Simulation summary

Calculations on ReIrPt<sub>2</sub> [P6<sub>3</sub>/mmc, hexagonal] with r²SCAN yield a crystal density of 21.56 g/cm^3, an energy above the lowest-energy combination of other phases of 181 meV/atom, an E<sub>coh</sub> per atom of 6.49 eV/atom and an electronic DOS g(E<sub>F</sub>) of 1.03 per eV per atom. With PBE, we obtain for a CsRhPbSn<sub>3</sub>(010) slab [Fmm2, orthorhombic] a surface formation energy of 0.20 J m⁻². Calculations on {Ca<sub>8</sub>Lu<sub>4</sub>}[Mg<sub>4</sub>Sc<sub>3</sub>Al<sub>1</sub>](Si<sub>12</sub>)O<sub>48</sub> (dopant: Ce) with ΔSCF with PBEsol yield an energy of the emitted photon of 2.335 eV. With PBE, we obtain for Au grown on +2%-strained Pd(100) at 360 K and a deposition rate of 0.2 ML/s a diffusion barrier on the terrace of 0.633 eV and an energy barrier for descending a step of 0.529 eV. With HSE06, we obtain for threefold-coordinated F adjacent to Y in 2 nm HfO<sub>2</sub> on 1.17 nm SiO<sub>2</sub> an E<sub>b</sub> of 0.541 eV. With PBE, we obtain for the (211) surface of B2 ScPt [Pm-3m] a work function φ of 3.43 eV. With r²SCAN, we obtain for Li<sub>2</sub>HfN<sub>2</sub> [P-3m1, trigonal] a net spin moment of 0.00 μB/atom. With RPBE, we obtain for a HfGa2-type TiAl<sub>2</sub>(116) slab a RPBE ΔE<sub>ads</sub>(*H) of -0.64 eV, a RPBE ΔE<sub>ads</sub>(*N) of -1.67 eV and a ΔE_H* − ΔE_N* (RPBE) of 1.03 eV. Calculations on Ac2ThNi4 [P6/mmm] with r²SCAN yield an average volume per atom of 24.6 Å³ per atom. Calculations on CoAl<sub>3</sub>O<sub>6</sub> [P2, monoclinic] with r²SCAN yield a bulk modulus of 260 GPa. With DD-RSH-CAM with spin-orbit coupling, we obtain for NaSbAsF<sub>7</sub> [P1, triclinic] a theoretical band gap E<sub>g</sub> of 8.44 eV. With r²SCAN+rVV10, we obtain for Hf<sub>2</sub>N<sub>2</sub>Te [P-3m1, trigonal] a bulk modulus B of 155 GPa, a shear modulus G of 81 GPa and a Young's modulus E of 206 GPa. With r²SCAN+D4, we obtain for LuTeBr [C2/m, monoclinic] a theoretical minimum direct band gap of 1.97 eV. With r²SCAN, we obtain for ScGa<sub>2</sub>AlO<sub>6</sub> [R3, rhombohedral] an average volume per atom of 9.8 Å³ per atom. With r²SCAN, we obtain for a KP<sub>4</sub>N<sub>7</sub>(101) slab [Pmn2<sub>1</sub>, orthorhombic] a surface formation energy of 1.32 J m⁻². With r²SCAN, we obtain for Mg2Ni2Sn [P4/mbm] an E<sub>f</sub> of -0.14 eV/atom. With PBEsol, we obtain for Cd knocked out of AlAs a formation energy of the Frenkel defect of 3.82 eV and an Ω<sub>rel</sub> (pair) of -7.61 Å3. Calculations on TaOI<sub>2</sub> [C2/m, monoclinic] with HSE06+D3 yield a theoretical band gap E<sub>g</sub> of 1.68 eV. Calculations on TiNbIr<sub>6</sub> [P4/mmm, tetragonal] with r²SCAN yield an E<sub>f</sub> of -0.74 eV/atom. Calculations on BaPd<sub>2</sub>Ga<sub>2</sub> [P4/nmm, tetragonal] with r²SCAN yield a net spin moment of 0.00 μB/atom. With VASP (PBEsol), we obtain for ZnTe (dopant: P, doping density: 10^17/cm³, growth: 700 °C at anion share 0.3) (remark: an upper limit) a log₁₀ of the charge carried by compensating defects in e per cm³ of 12. With r²SCAN, we obtain for a Ba<sub>2</sub>PtTiO<sub>6</sub>(110) slab [Fm-3m, cubic] a surface formation energy of 1.45 J m⁻². Calculations on 1T-stannic selenide [P-3m1, trigonal] with optB86b-vdW yield an average volume per atom of 26.2 Å³ per atom. Experimentally, it has a volume of 25.73 Å³/atom (diffraction). With vdW-DF3-opt2, we obtain for Ba<sub>2</sub>AuI<sub>2</sub> [R-3m, rhombohedral] a crystal density of 5.44 g/cm^3, an energy above the lowest-energy combination of other phases of 188 meV/atom and an electronic DOS g(E<sub>F</sub>) of 0.71 per eV per atom. With rev-vdW-DF2, we obtain for Y2NBr2 [P-3m1] (no spin) an average volume per atom of 22.2 Å³ per atom. Calculations on defect complex of a threefold-coordinated vacancy with adjacent titanium and magnesium impurities in HfO<sub>2</sub> at Δμ(O) = −2 eV with VASP (PBEsol, Makov-Payne) (remark: Fermi level 2 eV below the conduction edge) yield a formation energy (E<sub>form</sub>) of 1.81 eV. With r²SCAN, we obtain for BaLaCu<sub>4</sub> [P6/mmm, hexagonal] a theoretical band gap E<sub>g</sub> of 0.00 eV. With r²SCAN+rVV10, we obtain for Zr<sub>6</sub>CCl<sub>12</sub> [R-3, rhombohedral] an E<sub>f</sub> of -2.02 eV/atom. With VASP (PBEsol with hybrid band edges), we obtain for GaN incorporating 48% AlN and 10^15.2 magnesium atoms per cm³, grown at 1400 °C with anion share 1 under a hydrogen pressure of 10^0 bar and subsequently heat-treated at 900 °C (remark: hydrogen from H2 or its compound with the anion, whichever gives it the lower chemical potential) an acceptor ionization energy of 0.860 eV. Calculations on an iridium monoboride(10-11) slab [P6<sub>3</sub>/mmc, hexagonal] with PBE yield a surface formation energy of 1.84 J m⁻². Calculations on the (110) surface of LaMg3 [Fm-3m] with PBE yield a work function φ of 3.53 eV. Calculations on ThNiC<sub>2</sub> [Amm2, orthorhombic] with r²SCAN yield an average volume per atom of 13.4 Å³ per atom.